First-principles data

- LiMnSb [P4/nmm]: r²SCAN+rVV10, averaged at 300 K mean hole mass 0.87 mₑ
- SrCu2GeS4 [I222, No. 23]: r²SCAN, averaged at 300 K mean hole mass 0.56 mₑ
- Tl4TiO4 [I41/a]: r²SCAN, averaged at 300 K mean hole mass 2.33 mₑ
- RbCdBO3 [P213, No. 198]: a calculation of effective masses (r²SCAN on HSE06's structure, without spin-orbit coupling) mean hole mass 3.41 mₑ, density-of-states mass of the electrons 0.41 mₑ, electron mass in the lightest direction 0.41 mₑ, electron mass in the heaviest direction 0.41 mₑ, electrons' distance to the next band at their edge 3.24 eV, density-of-states mass of the holes 13.90 mₑ
- I-Cu2WSe4: a calculation of effective masses (r²SCAN on HSE06+D3's structure, without spin-orbit coupling) mean hole mass 0.92 mₑ, density-of-states mass of the electrons 2.17 mₑ, electron mass in the lightest direction 1.23 mₑ, electron mass in the heaviest direction 1.68 mₑ, electrons' distance to the next band at their edge 0.02 eV, density-of-states mass of the holes 1.38 mₑ
- Tl2CuScBr6 [Fm-3m, No. 225]: r²SCAN, averaged at 300 K mean hole mass 1.627 mₑ
- Zn2B2O5 [P-1, No. 2]: r²SCAN, averaged at 300 K mean hole mass 6.20 mₑ
- AlCr3N4 [Pm-3m, No. 221]: r²SCAN, averaged at 300 K mean hole mass 0.96 mₑ
- MgBeTe2 [I-42d]: r²SCAN+rVV10, averaged at 300 K mean hole mass 0.65 mₑ
- ZnP2 [I4122, No. 98]: r²SCAN+rVV10, averaged at 300 K mean hole mass 0.30 mₑ; vs expt.: ZnP2 (P21/c): hole mass 4.27 m_e (along a, exciton reflectivity and transmission spectra)
- Cs2SnI6 [Fm-3m, No. 225]: r²SCAN+rVV10, averaged at 300 K mean hole mass 1.16 mₑ
- Ge2SiC3 [Cmc21]: r²SCAN, averaged at 300 K mean hole mass 0.88 mₑ
- Bi2SiO5 [Aem2, No. 39]: r²SCAN, averaged at 300 K mean hole mass 1.43 mₑ
- Rb2Sb4O7 [P-1, No. 2]: r²SCAN, averaged at 300 K mean hole mass 3.97 mₑ
- ScSeBr [Pmmn]: a calculation of effective masses (r²SCAN on HSE06+D3's structure, without spin-orbit coupling) mean hole mass 0.57 mₑ, density-of-states mass of the electrons 2.34 mₑ, electron mass in the lightest direction 0.94 mₑ, electron mass in the heaviest direction 1.75 mₑ, electrons' distance to the next band at their edge 0.00 eV, density-of-states mass of the holes 1.22 mₑ
- 2H-LiNbS2: a calculation of effective masses (r²SCAN on HSE06's structure, without spin-orbit coupling) mean hole mass 0.58 mₑ, density-of-states mass of the electrons 1.94 mₑ, electron mass in the lightest direction 0.47 mₑ, electron mass in the heaviest direction 0.69 mₑ, electrons' distance to the next band at their edge 0.75 eV, density-of-states mass of the holes 0.57 mₑ
- Tl2FeIF4 [P21/c]: r²SCAN, averaged at 300 K mean hole mass 0.60 mₑ
- ZnBe3Te4 [P-43m, No. 215]: r²SCAN, averaged at 300 K mean hole mass 0.473 mₑ
- CaMgGe2O6 [R3, No. 146]: r²SCAN, averaged at 300 K mean hole mass 5.18 mₑ
- monoclinic perovskite BiScO3: a calculation of effective masses (r²SCAN on HSE06's structure, without spin-orbit coupling) mean hole mass 2.89 mₑ, density-of-states mass of the electrons 0.57 mₑ, electron mass in the lightest direction 0.38 mₑ, electron mass in the heaviest direction 0.78 mₑ, electrons' distance to the next band at their edge 0.74 eV, density-of-states mass of the holes 4.26 mₑ
- Ga4P3HS [Pmn21, No. 31]: r²SCAN+D4, averaged at 300 K mean hole mass 0.33 mₑ
- TlBiS2 [P63/mmc, No. 194]: r²SCAN+rVV10, averaged at 300 K mean hole mass 0.26 mₑ
- LiZn2ScO4 [R-3m]: a calculation of effective masses (r²SCAN on HSE06's structure, without spin-orbit coupling) mean hole mass 2.18 mₑ, density-of-states mass of the electrons 0.39 mₑ, electron mass in the lightest direction 0.37 mₑ, electron mass in the heaviest direction 0.44 mₑ, electrons' distance to the next band at their edge 1.21 eV, density-of-states mass of the holes 3.99 mₑ
- Tl3BS3 [P21/m, No. 11]: r²SCAN+rVV10, averaged at 300 K mean hole mass 0.59 mₑ
- Ba2ZnTeO6 [R-3m]: r²SCAN+rVV10, averaged at 300 K mean hole mass 2.25 mₑ
- Mg2BiI [R-3m, No. 166]: r²SCAN, averaged at 300 K mean hole mass 0.74 mₑ
- BiCdAsBr2 [P3m1, No. 156]: r²SCAN, averaged at 300 K mean hole mass 0.68 mₑ
- TlPb2Nb3O10 [C2/m, No. 12]: r²SCAN, averaged at 300 K mean hole mass 20.59 mₑ
- CuMg4AsS3 [P3m1, No. 156]: a calculation of effective masses (r²SCAN on HSE06's structure, without spin-orbit coupling) mean hole mass 0.33 mₑ, density-of-states mass of the electrons 0.19 mₑ, electron mass in the lightest direction 0.16 mₑ, electron mass in the heaviest direction 0.33 mₑ, electrons' distance to the next band at their edge 0.82 eV, density-of-states mass of the holes 1.24 mₑ
- Te2ICl [C2/m]: a calculation of effective masses (r²SCAN on HSE06+D3's structure, without spin-orbit coupling) mean hole mass 0.84 mₑ, density-of-states mass of the electrons 0.51 mₑ, electron mass in the lightest direction 0.15 mₑ, electron mass in the heaviest direction 2.82 mₑ, electrons' distance to the next band at their edge 0.38 eV, density-of-states mass of the holes 1.98 mₑ
- CuHgSeCl [Pbam, No. 55]: r²SCAN+D4, averaged at 300 K mean hole mass 0.80 mₑ
- Cd3SiO5 [P-43m, No. 215]: a calculation of effective masses (r²SCAN on HSE06's structure, without spin-orbit coupling) mean hole mass 1.53 mₑ, density-of-states mass of the electrons 0.24 mₑ, electron mass in the lightest direction 0.24 mₑ, electron mass in the heaviest direction 0.24 mₑ, density-of-states mass of the holes 5.02 mₑ, hole mass in the lightest direction 1.53 mₑ